First-principles data

r2SCAN+D4 gives paraelectric thiourea (CH4N2S) (at 4 gigapascals) a mean atomic volume of 9 A^3/atom. In the lab, CH4N2S (Pnma) at ambient pressure shows a volume of 11.27 Å³/atom (diffraction).
EAM (force field) predicts that Ag5Cu2Au (Pmm2) has a mean atomic volume of 16 A^3/atom.
r2SCAN gives CeSeF (P63/mmc) a mean atomic volume of 20 A^3/atom.
EAM (force field) predicts that Pd4Ag5 (C2/m) ((001) in-plane biaxial strain of -1.5%) has a mean atomic volume of 16 A^3/atom.
rev-vdW-DF2 gives N (Immm) (at 6 gigapascals) a mean atomic volume of 13 A^3/atom.
SOGGA11 predicts that Li2CuPS4 (I-42m) has a mean atomic volume of 18 A^3/atom.
EAM (force field) predicts that Pd7Pb (Fm-3m) (at 8 GPa) has a mean atomic volume of 16 A^3/atom.
PBEsol gives Zn7S5SeTe (R3m) (+1.5% uniaxial strain along [0001]) a mean atomic volume of 21 A^3/atom.